Relaxed structures from a DFT study of Bi on Si's site in HfSiO4 (I41/amd)

They can include metastable forms and reference structures, such as a clean host or a free molecule. Learned potentials proposed many of the starting structures, and made any amorphous part.

A periodic cell (BiHf16O64Si15, charge -1), relaxed in r2SCAN with forces of up to 0.31 eV/Å left:
96
Lattice="6.5812 -6.5812 5.9708 6.5812 6.5812 5.9708 -6.5812 -6.5812 5.9708" pbc="T T T"
O 0.566 0.218 0.695
O -1.19 -1.605 2.612
O 1.229 -1.651 2.692
Si -0.003 -1.644 3.737
Hf 3.176 1.634 3.763
O 3.308 -2.877 4.194
O 3.29 -0.44 4.153
O -0.027 -2.851 4.821
O -0.09 -0.403 4.794
Hf -0.016 -4.934 5.242
Si 3.282 -1.642 5.245
O -4.432 -4.782 5.552
O 4.518 -5.017 5.696
O -2.059 -4.927 5.684
O 2.069 -4.946 5.669
O 2.053 1.648 5.731
O 4.482 1.631 5.663
O 2.047 -1.621 6.294
O 4.484 -1.632 6.338
Hf 6.628 4.871 6.597
Si -3.317 -4.93 6.725
Hf 6.56 -1.739 6.724
Hf -0.035 -1.641 6.704
Si 3.276 -4.928 6.752
Si 3.287 1.643 6.76
O 6.563 -3.744 6.973
O -0.008 -6.141 7.143
O -0.01 -3.724 7.133
O 6.57 2.819 7.143
O 6.55 0.387 7.171
O -3.339 -6.176 7.77
O -3.354 -3.741 7.831
O 3.281 -3.698 7.802
O 3.3 0.43 7.841
O 3.312 2.875 7.82
O 3.305 -6.114 7.876
Hf -3.304 -8.243 8.222
Hf 3.291 -8.214 8.232
Bi 6.106 -5.371 8.233
Si -0.048 -4.93 8.23
Hf 3.263 -1.645 8.237
Si 6.573 1.614 8.232
O -1.229 -8.199 8.617
O 1.217 -8.191 8.638
O -1.27 -1.768 8.571
O 1.177 -1.687 8.571
O 7.763 -1.691 8.628
O 5.33 -1.688 8.695
O -1.276 -4.952 9.29
O 1.159 -4.934 9.317
O 5.358 1.655 9.314
O 7.778 1.654 9.33
O 7.751 -4.946 9.484
Si -0.049 -1.723 9.63
Si -0.016 -8.215 9.697
Si 6.578 -1.657 9.738
Hf 3.305 1.67 9.723
O 5.138 -4.327 9.82
Hf 9.86 1.624 9.753
Hf 3.21 -4.879 9.871
O 3.328 -9.401 10.098
O 3.289 -6.983 10.144
O 3.102 -2.807 10.116
O 9.855 -0.452 10.14
O 9.849 -2.875 10.16
O 3.262 -0.398 10.171
O -0.127 -0.47 10.6
O -0.014 -9.451 10.725
O -0.029 -7.022 10.796
O -0.014 -2.909 10.751
O 6.571 -0.395 10.776
O 6.745 -2.77 10.912
Hf 0.077 -11.556 11.143
Si 3.275 -8.21 11.206
Hf -0.062 -4.985 11.216
Si 9.874 -1.651 11.225
Si 3.281 -1.642 11.215
Hf 6.528 -4.848 11.29
O 2.014 -4.931 11.68
O 4.453 -5.089 11.838
O 2.048 -8.233 12.267
O 4.472 -8.23 12.294
O 2.116 -1.802 12.317
O 4.529 -1.671 12.254
O 8.689 -1.592 12.338
O 11.104 -1.635 12.283
Hf 6.596 -1.615 12.708
Si 3.2 -4.98 12.804
O 6.57 -6.173 13.142
O 6.554 -3.704 13.161
O 3.14 -6.193 13.868
O 3.245 -3.746 13.853
Hf 3.24 -8.262 14.2
Si 6.553 -4.951 14.202
O 7.8 -4.938 15.242
O 5.332 -4.948 15.263

A periodic cell (BiHf16O64Si15, charge -2, atomic moments summing to 0.8 μB), relaxed in r2SCAN with forces of up to 0.32 eV/Å left:
96
Lattice="6.5812 -6.5812 5.9708 6.5812 6.5812 5.9708 -6.5812 -6.5812 5.9708" pbc="T T T"
O -1.247 -1.613 2.721
O 1.193 -1.614 2.667
Si -0.001 -1.646 3.764
Hf 3.14 1.642 3.76
O 3.271 -2.845 4.166
O 3.291 -0.426 4.194
O -0.004 -2.908 4.804
O 0.139 -0.536 4.941
Hf 0.009 -4.96 5.242
Si 3.299 -1.65 5.254
O -4.408 -5.11 5.542
O 4.492 -4.895 5.624
O -2.039 -4.946 5.686
O 2.08 -4.937 5.674
O 2.057 1.649 5.737
O 4.488 1.659 5.671
O 4.524 -1.678 6.321
O 2.104 -1.68 6.357
O 7.205 -3.512 6.65
Hf 6.639 -1.588 6.6
Si -3.305 -4.952 6.722
Hf 0.014 -1.678 6.734
Hf 6.571 5.073 6.721
Si 3.311 -4.946 6.757
Si 3.291 1.653 6.761
O 6.651 -6.134 6.979
O 0 -6.153 7.135
O 0.002 -3.734 7.147
O 6.58 0.473 7.13
O 6.558 2.902 7.17
O 3.244 -6.179 7.807
O -3.336 -6.143 7.824
O -3.337 -3.702 7.762
O 3.303 0.422 7.82
O 3.31 2.863 7.844
O 3.23 -3.737 7.862
Hf -3.338 -8.196 8.227
Hf 3.269 -8.22 8.234
Si -0.044 -4.947 8.232
Bi 6.005 -4.354 8.225
Hf 3.282 -1.649 8.23
Si 6.579 1.674 8.226
O 1.181 -8.204 8.587
O -1.267 -8.112 8.57
O -1.234 -1.682 8.613
O 1.211 -1.679 8.636
O 5.357 -1.577 8.604
O 7.808 -1.612 8.647
O -1.273 -4.928 9.287
O 1.158 -4.949 9.325
O 5.363 1.628 9.309
O 7.784 1.632 9.323
O 7.761 -5.009 9.477
Si -0.054 -8.162 9.635
Si -0.022 -1.663 9.694
Si 6.573 -1.68 9.697
Hf 3.309 1.614 9.727
O 5.144 -5.534 9.795
Hf 9.87 1.656 9.753
Hf 3.22 -5.002 9.856
O 3.12 -7.07 10.115
O 3.307 -2.893 10.141
O 9.856 -2.858 10.125
O 3.309 -0.474 10.097
O 3.261 -9.481 10.178
O 9.881 -0.43 10.151
O -0.159 -9.406 10.612
O -0.02 -0.427 10.714
O -0.01 -6.973 10.754
O -0.028 -2.859 10.785
O 6.52 -2.861 10.831
O 6.577 -0.451 10.786
Hf 0.083 -11.493 11.184
Si 3.287 -8.234 11.214
Hf 6.539 -5.027 11.246
Hf -0.059 -4.888 11.216
Si 3.28 -1.665 11.204
Si 9.864 -1.653 11.215
O 2.024 -4.94 11.673
O 4.463 -4.808 11.826
O 4.531 -8.215 12.254
O 2.122 -8.052 12.31
O 2.058 -1.659 12.266
O 8.642 -1.67 12.279
O 4.477 -1.636 12.289
O 11.07 -1.646 12.302
Hf 6.556 -1.656 12.673
Si 3.211 -4.9 12.794
O 6.575 -3.704 13.147
O 6.571 -6.175 13.153
O 3.25 -6.131 13.846
O 3.161 -3.683 13.856
Hf 3.269 -8.218 14.192
Si 6.562 -4.93 14.2
O 7.805 -4.931 15.248
O 5.335 -4.941 15.25

A periodic cell (BiHf16O64Si15, charge -3), relaxed in r2SCAN with forces of up to 0.22 eV/Å left:
96
Lattice="6.5812 -6.5812 5.9708 6.5812 6.5812 5.9708 -6.5812 -6.5812 5.9708" pbc="T T T"
O 1.265 -1.925 2.615
O -1.259 -1.758 2.634
Si 0.027 -1.492 3.638
Hf 3.325 1.689 3.843
O 3.305 -2.836 4.109
O 3.223 -0.42 4.127
O -0.013 -2.784 4.772
O 0.018 -0.43 4.925
Hf -0.026 -4.858 5.194
Si 3.281 -1.636 5.202
O 4.372 -4.777 5.518
O -4.47 -4.919 5.568
O -2.079 -4.935 5.65
O 2.013 -4.919 5.652
O 4.529 1.633 5.66
O 2.1 1.531 5.824
O 2.088 -1.674 6.292
O 4.497 -1.595 6.264
O 5.817 -6.398 6.64
Hf 6.478 4.854 6.585
Si -3.319 -4.93 6.723
Si 3.272 -4.925 6.696
Hf 6.565 -1.782 6.676
Hf -0.001 -1.633 6.67
Si 3.351 1.603 6.792
O 6.371 -3.674 6.932
O -0.016 -6.138 7.117
O -0.019 -3.718 7.106
O 6.582 0.391 7.138
O 6.545 2.798 7.072
O 3.292 -6.173 7.737
O -3.254 -6.153 7.817
O -3.265 -3.709 7.786
O 3.317 -3.731 7.794
O 3.307 2.832 7.843
O 3.395 0.389 7.853
Hf -3.3 -8.261 8.193
Hf 3.305 -8.249 8.194
Bi 7.164 -5.698 8.17
Si 0.025 -4.927 8.2
Hf 3.315 -1.673 8.196
Si 6.569 1.619 8.189
O -1.224 -8.188 8.598
O 1.223 -8.186 8.575
O -1.209 -1.662 8.585
O 1.249 -1.748 8.551
O 5.354 -1.656 8.62
O 7.809 -1.679 8.659
O -1.183 -4.928 9.288
O 1.251 -4.939 9.259
O 5.367 1.67 9.289
O 7.79 1.664 9.266
O 5.401 -4.932 9.424
Si 0.039 -1.688 9.621
Si 0.011 -8.207 9.653
Hf 3.441 -4.941 9.694
O 7.971 -4.451 9.725
Si 6.562 -1.631 9.7
Hf 3.272 1.642 9.723
Hf 9.851 1.664 9.695
O 3.272 -9.438 10.112
O 3.301 -7.015 10.104
O 3.278 -2.871 10.132
O 9.969 -2.823 10.077
O 3.284 -0.444 10.113
O 9.887 -0.406 10.149
O 0.162 -0.457 10.616
O 0.016 -9.443 10.665
O 0.011 -7.005 10.739
O -0.014 -2.897 10.72
O 6.566 -0.372 10.741
O 6.446 -2.759 10.865
Si 3.283 -8.227 11.185
Hf 0.042 -4.984 11.178
Hf 6.606 -4.861 11.218
Si 9.84 -1.657 11.178
Si 3.256 -1.645 11.192
Hf -0.09 -11.525 11.257
O 2.074 -4.953 11.618
O 4.506 -4.948 11.665
O 8.604 -1.654 12.22
O 2.072 -8.241 12.265
O 4.488 -8.221 12.269
O 11.001 -1.883 12.265
O 2.033 -1.622 12.262
O 4.458 -1.625 12.285
Si 3.279 -4.963 12.697
Hf 6.55 -1.606 12.67
O 6.565 -6.163 13.149
O 6.564 -3.695 13.131
O 3.257 -6.173 13.777
O 3.301 -3.738 13.759
Hf 3.288 -8.245 14.172
Si 6.583 -4.933 14.196
O 5.346 -4.947 15.248
O 7.825 -4.923 15.222

A periodic cell (BiHf16O64Si15, charge -3), relaxed in r2SCAN with forces of up to 0.29 eV/Å left:
96
Lattice="6.5812 -6.5812 5.9708 6.5812 6.5812 5.9708 -6.5812 -6.5812 5.9708" pbc="T T T"
O 1.258 -1.87 2.733
O -1.234 -1.784 2.732
Si 0.018 -1.742 3.767
Hf 3.28 1.654 3.813
O 3.309 -2.873 4.153
O 3.344 -0.448 4.156
O -0.014 -2.961 4.84
O 0.046 -0.521 4.817
Hf -0.002 -5.101 5.238
Si 3.323 -1.663 5.23
O -4.534 -4.94 5.631
O 4.488 -4.788 5.579
O -2.097 -5.004 5.652
O 2.077 -4.993 5.672
O 4.552 1.613 5.679
O 2.128 1.665 5.749
O 2.098 -1.675 6.273
O 4.521 -1.649 6.328
Si -3.319 -4.946 6.723
Si 3.332 -4.936 6.71
Hf 0.015 -1.752 6.672
Hf 6.582 -1.625 6.786
Si 3.347 1.632 6.776
Hf 6.568 4.791 6.852
O -0.021 -3.836 7.07
O 6.61 0.4 7.083
O 6.586 2.736 7.12
O -0.006 -6.244 7.183
O -3.363 -6.162 7.809
O 3.413 -6.19 7.75
O -3.321 -3.721 7.784
O 3.362 -3.745 7.815
O 3.252 0.411 7.838
Bi 6.664 -5.468 7.864
O 3.406 2.83 7.861
O 6.621 -2.994 8.148
Hf -3.274 -8.254 8.234
Hf 3.277 -8.274 8.228
Si 0.013 -4.984 8.209
Hf 3.322 -1.66 8.227
Si 6.591 1.549 8.229
O 1.256 -1.97 8.496
O -1.207 -1.83 8.533
O 1.223 -8.304 8.641
O -1.214 -8.316 8.65
O 5.245 -1.242 8.752
O 7.98 -1.236 8.821
O -1.191 -4.903 9.294
O 1.24 -4.929 9.27
O 5.372 1.576 9.304
O 7.803 1.587 9.31
O 5.294 -5.028 9.471
O 7.936 -4.903 9.542
Si 6.599 -1.816 9.532
Si 0.055 -1.63 9.543
Si 0.009 -8.265 9.728
O 0.234 -0.049 9.672
Hf 3.275 1.632 9.72
Hf 9.888 1.64 9.717
Hf 3.351 -4.945 9.75
O 3.238 -7.036 10.115
O 9.893 -2.845 10.124
O 3.29 -9.468 10.165
O 3.311 -2.861 10.151
O 3.128 -0.431 10.164
O 10.11 -0.407 10.221
O 0.011 -6.958 10.688
O 6.557 -2.891 10.79
O 0.026 -2.674 10.799
O 6.569 -0.543 10.822
Hf -0.022 -11.603 10.924
O 0.002 -9.406 10.917
Si 3.276 -8.234 11.212
Hf 6.609 -4.968 11.173
Hf 0.022 -4.942 11.158
Si 9.922 -1.663 11.235
Si 3.25 -1.647 11.228
O 2.068 -4.953 11.63
O 4.492 -4.951 11.677
O 12.841 -0.123 11.914
O 4.512 -8.215 12.249
O 2.078 -8.222 12.313
O 2.062 -1.681 12.335
O 4.474 -1.641 12.302
O 8.666 -1.646 12.277
O 11.047 -1.871 12.377
Hf 6.579 -1.735 12.625
Si 3.279 -4.947 12.723
O 6.577 -3.8 13.037
O 6.626 -6.228 13.052
O 3.328 -6.154 13.804
O 3.218 -3.724 13.78
Hf 3.291 -8.227 14.207
Si 6.625 -5.036 14.159
O 5.317 -4.759 15.129
O 7.872 -4.6 15.141

A periodic cell (BiHf16O64Si15, charge -4, atomic moments summing to 0.8 μB), relaxed in r2SCAN with forces of up to 0.46 eV/Å left:
96
Lattice="6.5812 -6.5812 5.9708 6.5812 6.5812 5.9708 -6.5812 -6.5812 5.9708" pbc="T T T"
O 0.405 0.284 0.852
O -1.191 -1.638 2.65
O 1.241 -1.629 2.703
Si 0.008 -1.621 3.746
Hf 3.243 1.542 3.836
O 3.27 -2.88 4.13
O 3.385 -0.534 4.177
O 0.096 -2.841 4.833
O -0.16 -0.418 4.825
Hf 0.077 -4.954 5.242
Si 3.172 -1.774 5.371
O 2.095 -5.174 5.591
O -4.391 -4.858 5.611
O -2.003 -4.945 5.707
O 4.506 -4.9 5.686
O 4.575 1.601 5.711
O 2.171 1.74 5.822
O 1.985 -0.979 6.221
O 4.53 -1.571 6.328
O 2.657 -3.081 6.533
Hf 6.596 -1.703 6.685
Hf 0.086 -1.633 6.708
Hf 6.657 4.992 6.661
Si -3.254 -4.951 6.761
Si 3.248 -4.698 6.761
Si 3.402 1.647 6.837
O 6.715 -3.619 6.946
O 0.018 -3.748 7.129
O 0.031 -6.162 7.166
O 6.61 0.416 7.179
O 6.612 2.849 7.159
O -3.261 -6.188 7.809
O 3.103 -6.079 7.778
O -3.284 -3.751 7.849
O 3.438 0.445 7.928
O 3.417 2.902 7.867
Hf 3.322 -8.123 8.199
Si 0.003 -4.94 8.238
O 3.858 -3.892 8.175
Hf 3.344 -1.757 8.162
Si 6.629 1.642 8.233
Hf -3.266 -8.239 8.3
O -1.172 -8.184 8.618
O 1.263 -8.194 8.623
Bi 5.845 -5.05 8.586
O -1.174 -1.766 8.589
O 1.274 -1.75 8.587
O 5.399 -1.668 8.681
O 7.851 -1.667 8.679
O -1.199 -4.961 9.317
O 1.219 -4.882 9.32
O 7.856 1.635 9.29
O 5.445 1.672 9.354
O 7.894 -5.141 9.593
Si 0.038 -8.189 9.691
Si 0.041 -1.718 9.654
Si 6.627 -1.675 9.736
Hf 3.355 1.648 9.756
Hf 9.926 1.608 9.78
Hf 3.25 -4.948 9.884
O 3.348 -9.435 10.14
O 9.949 -0.49 10.105
O 3.282 -7.029 10.155
O 9.934 -2.906 10.167
O 3.262 -2.848 10.188
O 3.308 -0.408 10.21
O 0.003 -0.458 10.62
O 0.033 -9.418 10.706
O 0.071 -6.979 10.772
O 0.042 -2.894 10.778
O 6.6 -0.432 10.795
O 6.672 -2.825 10.89
Si 3.327 -8.245 11.228
Hf 0.01 -4.942 11.244
Si 9.919 -1.671 11.213
Si 3.33 -1.64 11.248
Hf 0.078 -11.529 11.307
Hf 6.708 -4.92 11.346
O 2.074 -4.968 11.734
O 4.525 -4.943 11.683
O 4.543 -8.258 12.298
O 2.122 -8.211 12.308
O 2.144 -1.751 12.337
O 4.568 -1.656 12.296
O 8.7 -1.663 12.286
O 11.125 -1.598 12.292
Hf 6.619 -1.64 12.716
Si 3.33 -4.959 12.772
O 6.531 -6.165 13.212
O 6.603 -3.696 13.216
O 3.343 -6.191 13.819
O 3.348 -3.742 13.829
Hf 3.327 -8.281 14.21
Si 6.605 -4.936 14.27
O 5.389 -4.924 15.329
O 7.866 -4.936 15.281

A periodic cell (BiHf16O64Si15, charge -4, atomic moments summing to 0.9 μB), relaxed in r2SCAN with forces of up to 0.40 eV/Å left:
96
Lattice="6.5812 -6.5812 5.9708 6.5812 6.5812 5.9708 -6.5812 -6.5812 5.9708" pbc="T T T"
O 1.229 -1.887 2.627
O -1.282 -1.801 2.694
Si 0.009 -1.592 3.686
Hf 3.29 1.7 3.826
O 3.166 -2.739 4.038
O 3.241 -0.372 4.155
O 0.026 -2.835 4.82
O 0.056 -0.458 4.882
Si 3.281 -1.616 5.201
Hf 0.112 -4.907 5.257
O 4.39 -4.282 5.371
O -4.423 -4.839 5.581
O 2.199 -5.057 5.681
O -2.003 -4.943 5.681
O 4.547 1.665 5.681
O 2.114 1.624 5.782
O 4.514 -1.575 6.246
O 2.109 -1.683 6.326
O 5.123 -5.941 6.634
Si 3.63 -5.042 6.697
Si -3.263 -4.894 6.712
Hf 6.593 -1.712 6.673
Hf 0.029 -1.621 6.705
Hf 6.472 4.804 6.651
Si 3.349 1.622 6.791
O 6.444 -3.572 6.992
O 0.022 -6.138 7.146
O 0.066 -3.711 7.133
O 6.613 2.797 7.114
O 6.606 0.413 7.156
O -3.379 -6.127 7.789
O 3.448 -3.779 7.8
O -3.228 -3.686 7.794
O 3.383 0.387 7.834
O 3.129 -6.172 7.894
O 3.311 2.838 7.861
Bi 6.941 -5.851 7.979
Hf -3.334 -8.23 8.181
Hf 3.272 -8.212 8.24
Si 0.041 -4.919 8.225
Hf 3.34 -1.717 8.193
Si 6.596 1.617 8.231
O -1.245 -8.171 8.614
O 1.202 -8.187 8.58
O 1.259 -1.65 8.628
O -1.179 -1.621 8.612
O 5.373 -1.607 8.631
O 7.838 -1.628 8.681
O -1.202 -4.929 9.267
O 1.223 -4.888 9.32
O 5.389 1.658 9.312
O 7.811 1.654 9.317
O 5.346 -4.92 9.473
O 7.958 -4.62 9.577
Si -0.003 -8.172 9.659
Hf 3.399 -4.95 9.701
Si 0.035 -1.618 9.697
Si 6.584 -1.624 9.704
Hf 3.288 1.643 9.732
Hf 9.895 1.732 9.724
O 3.277 -9.435 10.135
O 3.302 -2.857 10.112
O 9.94 -2.806 10.106
O 3.296 -0.429 10.139
O 3.301 -7.022 10.165
O 9.962 -0.387 10.164
O 0.076 -9.387 10.682
O 0.015 -6.961 10.733
O -0.012 -2.885 10.721
O 6.51 -2.78 10.84
O 0.034 -0.442 10.799
O 6.583 -0.39 10.775
Hf 6.602 -4.881 11.14
Si 3.306 -8.239 11.222
Hf 0.042 -4.949 11.188
Si 3.276 -1.651 11.193
Si 9.856 -1.625 11.203
Hf -0.13 -11.418 11.301
O 2.082 -4.939 11.636
O 4.53 -4.941 11.707
O 8.612 -1.635 12.234
O 2.104 -8.224 12.304
O 4.531 -8.236 12.285
O 11.004 -1.831 12.315
O 2.065 -1.709 12.259
O 4.487 -1.621 12.281
Si 3.29 -4.952 12.715
Hf 6.565 -1.626 12.68
O 6.617 -6.159 13.107
O 6.588 -3.688 13.126
O 3.26 -6.171 13.779
O 3.294 -3.72 13.772
Hf 3.311 -8.213 14.202
Si 6.61 -4.939 14.177
O 5.353 -4.979 15.191
O 7.839 -4.949 15.222

A periodic cell (BiHf16O64Si15, charge -5), relaxed in r2SCAN with forces of up to 0.19 eV/Å left:
96
Lattice="6.5812 -6.5812 5.9708 6.5812 6.5812 5.9708 -6.5812 -6.5812 5.9708" pbc="T T T"
O -1.208 -1.874 2.686
O 1.281 -1.753 2.72
Hf 3.212 1.598 3.716
Si 0.015 -1.706 3.759
O 3.285 -2.893 4.144
O 3.294 -0.469 4.167
O -0.016 -2.948 4.835
O 0.015 -0.539 4.897
Hf -0.124 -5.061 5.232
Si 3.266 -1.682 5.226
O 4.416 -4.909 5.559
O -2.215 -5.095 5.672
O 1.998 -4.975 5.651
O 2.11 1.571 5.703
O 4.553 1.642 5.676
O 2.057 -1.681 6.309
O 4.476 -1.644 6.286
O -5.161 -6.01 6.621
Si -3.667 -5.108 6.693
Si 3.251 -4.918 6.689
Hf -0.035 -1.657 6.728
Hf 6.548 -1.704 6.726
Si 3.332 1.635 6.732
Hf 6.724 5.054 6.774
O 6.636 -3.623 6.992
O 0.011 -6.171 7.137
O -0.046 -3.749 7.136
O 6.614 0.472 7.106
O 6.625 2.898 7.139
O 3.249 -6.137 7.786
O -3.451 -3.834 7.805
O 3.245 -3.677 7.751
O 3.309 0.431 7.814
O 3.291 2.874 7.783
O -3.117 -6.219 7.87
Hf -3.238 -8.257 8.22
Hf 3.329 -8.216 8.214
Bi 5.881 -5.71 8.196
Si 0.02 -4.947 8.229
Hf 3.274 -1.603 8.204
Si 6.588 1.661 8.201
O -1.199 -8.208 8.595
O 1.246 -8.213 8.632
O 7.703 -1.793 8.634
O -1.281 -1.681 8.648
O 1.152 -1.597 8.61
O 5.308 -1.492 8.559
O -1.176 -4.931 9.319
O 1.276 -4.93 9.265
O 5.357 1.648 9.284
O 7.78 1.6 9.303
O 7.817 -4.982 9.411
Si 0.003 -8.193 9.68
Hf 3.456 -4.801 9.675
Si 6.424 -2.033 9.736
Si -0.049 -1.633 9.717
Hf 9.876 1.6 9.698
Hf 3.272 1.72 9.726
O 5.499 -3.516 9.866
O 3.398 -9.333 10.028
O 3.326 -6.952 10.114
O 3.099 -2.79 10.063
O 9.836 -0.473 10.106
O 9.913 -2.891 10.159
O 3.205 -0.395 10.172
O -0.071 -9.422 10.689
O 0.01 -6.974 10.742
O 0.036 -2.872 10.75
O 6.428 -0.587 10.76
O -0.052 -0.431 10.814
O 7.252 -2.778 11.03
Hf 6.652 -4.808 11.108
Si 3.292 -8.188 11.179
Hf 0.036 -4.912 11.192
Si 3.298 -1.652 11.197
Si 9.926 -1.654 11.219
Hf 0.13 -11.442 11.341
O 2.173 -10.891 11.36
O 4.525 -5.022 11.603
O 2.1 -4.914 11.612
O 2.06 -8.182 12.238
O 4.554 -1.754 12.222
O 4.469 -8.287 12.295
O 2.16 -1.83 12.335
O 11.168 -1.641 12.278
O 8.787 -1.509 12.374
Si 3.309 -5.002 12.683
Hf 6.674 -1.665 12.662
O 6.546 -6.191 13.116
O 6.553 -3.723 13.151
O 3.246 -6.228 13.752
O 3.341 -3.797 13.781
Hf 3.181 -8.341 14.187
Si 6.553 -4.978 14.186
O 5.324 -4.997 15.23
O 7.806 -4.983 15.211

A periodic cell (BiHf16O64Si15, charge +1), relaxed in r2SCAN with forces of up to 0.29 eV/Å left:
96
Lattice="6.5812 -6.5812 5.9708 6.5812 6.5812 5.9708 -6.5812 -6.5812 5.9708" pbc="T T T"
O -1.194 -1.479 2.637
O 1.203 -1.641 2.664
Si -0.001 -1.629 3.752
Hf 3.278 1.642 3.777
O 3.288 -2.869 4.183
O 3.286 -0.43 4.162
O -0.039 -2.854 4.81
O -0.029 -0.396 4.817
Hf -0.023 -4.944 5.244
Si 3.28 -1.643 5.245
O -4.498 -4.892 5.597
O 2.067 -4.964 5.68
O 4.525 -4.95 5.672
O -2.087 -4.94 5.677
O 4.497 1.633 5.667
O 2.072 1.655 5.741
O 2.053 -1.633 6.308
O 4.492 -1.637 6.329
O 6.785 -6.34 6.743
Si -3.329 -4.931 6.731
Si 3.293 -4.923 6.738
Hf -0.024 -1.661 6.72
Hf 6.566 -1.643 6.712
Hf 6.583 4.77 6.652
Si 3.305 1.646 6.775
O 6.58 -3.705 6.928
O -0.034 -6.15 7.127
O -0.028 -3.728 7.126
O 6.549 0.395 7.17
O 6.539 2.806 7.175
O -3.389 -6.153 7.806
O -3.345 -3.73 7.826
O 3.279 -3.72 7.827
O 3.311 0.429 7.844
O 3.338 2.873 7.838
O 3.444 -6.115 7.853
Hf -3.305 -8.229 8.23
Hf 3.277 -8.226 8.233
Bi 6.317 -5.191 8.227
Si -0.065 -4.94 8.203
Hf 3.274 -1.645 8.231
Si 6.564 1.594 8.258
O -1.231 -8.192 8.617
O 1.214 -8.165 8.624
O -1.244 -1.724 8.602
O 1.201 -1.719 8.594
O 7.773 -1.686 8.637
O 5.351 -1.728 8.655
O -1.264 -4.954 9.291
O 1.146 -4.964 9.286
O 5.354 1.625 9.333
O 7.775 1.63 9.335
O 7.797 -4.924 9.534
Si -0.013 -8.198 9.685
O 5.165 -4.716 9.716
Si -0.018 -1.708 9.659
Si 6.572 -1.669 9.731
Hf 3.299 1.647 9.739
Hf 9.841 1.636 9.739
Hf 3.111 -4.921 9.813
O 3.316 -9.415 10.114
O 3.244 -6.986 10.149
O 3.216 -2.865 10.145
O 9.851 -2.873 10.149
O 3.273 -0.435 10.139
O 9.876 -0.44 10.14
O -0.005 -9.432 10.719
O -0.02 -0.453 10.651
O -0.026 -7.007 10.794
O -0.017 -2.916 10.766
O 6.564 -0.428 10.786
O 6.612 -2.839 10.865
Hf 0.021 -11.505 11.06
Si 3.272 -8.215 11.214
Hf -0.059 -4.984 11.217
Si 3.271 -1.651 11.215
Si 9.869 -1.651 11.218
Hf 6.579 -4.902 11.375
O 2.007 -4.938 11.667
O 4.47 -4.941 11.781
O 2.049 -8.233 12.282
O 4.484 -8.21 12.291
O 2.057 -1.707 12.286
O 11.097 -1.679 12.284
O 4.487 -1.649 12.293
O 8.67 -1.606 12.318
Hf 6.568 -1.624 12.695
Si 3.215 -4.941 12.774
O 6.572 -6.169 13.151
O 6.58 -3.7 13.165
O 3.2 -6.167 13.831
O 3.203 -3.721 13.838
Hf 3.262 -8.241 14.199
Si 6.563 -4.941 14.202
O 7.804 -4.925 15.239
O 5.335 -4.932 15.253

A periodic cell (BiHf16O64Si15, charge -3), relaxed in r2SCAN with forces of up to 0.37 eV/Å left:
96
Lattice="6.5812 -6.5812 5.9708 6.5812 6.5812 5.9708 -6.5812 -6.5812 5.9708" pbc="T T T"
O 0.501 0.261 0.809
O -1.18 -1.607 2.639
O 1.245 -1.649 2.69
Si 0.022 -1.634 3.741
Hf 3.225 1.552 3.803
O 3.275 -2.877 4.135
O 3.35 -0.519 4.168
O 0.096 -2.841 4.838
O -0.139 -0.402 4.788
Hf 0.084 -4.957 5.256
Si 3.173 -1.765 5.369
O 2.108 -5.188 5.625
O -4.394 -4.795 5.607
O -2.001 -4.947 5.706
O 4.527 -4.912 5.686
O 4.552 1.596 5.698
O 2.142 1.71 5.776
O 1.984 -0.981 6.229
O 4.538 -1.552 6.323
O 2.666 -3.073 6.54
Hf 6.674 4.959 6.648
Hf 6.592 -1.711 6.733
Hf 0.087 -1.635 6.71
Si -3.257 -4.939 6.755
Si 3.273 -4.679 6.763
Si 3.37 1.63 6.813
O 0.018 -3.751 7.134
O 6.61 -3.675 7.087
O 0.033 -6.172 7.187
O 6.609 0.406 7.183
O 6.601 2.838 7.162
O -3.278 -6.18 7.803
O 3.198 -6.047 7.846
O 3.388 2.889 7.846
O -3.274 -3.747 7.854
O 3.419 0.446 7.924
Hf 3.322 -8.154 8.208
Si -0.003 -4.94 8.245
O 3.912 -3.876 8.164
Hf 3.348 -1.742 8.156
Si 6.628 1.632 8.242
Hf -3.261 -8.242 8.301
Bi 5.89 -5.19 8.486
O -1.163 -8.222 8.648
O 1.269 -8.211 8.649
O -1.175 -1.771 8.585
O 1.274 -1.749 8.59
O 7.844 -1.663 8.677
O 5.397 -1.636 8.685
O -1.208 -4.962 9.325
O 1.22 -4.876 9.327
O 7.854 1.631 9.304
O 5.44 1.67 9.357
O 7.832 -5.002 9.515
Si 0.047 -8.218 9.726
Si 0.037 -1.722 9.652
Si 6.622 -1.656 9.742
Hf 9.925 1.611 9.785
Hf 3.354 1.653 9.757
Hf 3.246 -4.912 9.887
O 3.366 -9.408 10.117
O 9.949 -0.489 10.103
O 3.333 -6.994 10.162
O 9.929 -2.905 10.171
O 3.275 -2.84 10.18
O 3.298 -0.396 10.222
O -0.019 -0.458 10.616
O 0.058 -9.433 10.782
O 0.075 -6.995 10.791
O 0.04 -2.895 10.781
O 6.612 -0.432 10.816
O 6.619 -2.841 10.857
Si 3.337 -8.229 11.226
Hf -0.009 -4.956 11.25
Si 9.918 -1.666 11.216
Hf 0.088 -11.552 11.283
Hf 6.662 -4.918 11.304
Si 3.337 -1.635 11.251
O 2.071 -4.947 11.718
O 4.509 -4.925 11.674
O 2.119 -8.226 12.3
O 4.55 -8.249 12.296
O 2.152 -1.788 12.333
O 8.698 -1.655 12.296
O 4.569 -1.645 12.31
O 11.127 -1.599 12.297
Hf 6.615 -1.645 12.726
Si 3.317 -4.952 12.774
O 6.521 -6.16 13.189
O 6.606 -3.703 13.194
O 3.336 -6.191 13.813
O 3.348 -3.744 13.838
Hf 3.329 -8.277 14.208
Si 6.6 -4.938 14.255
O 5.393 -4.918 15.325
O 7.856 -4.938 15.277
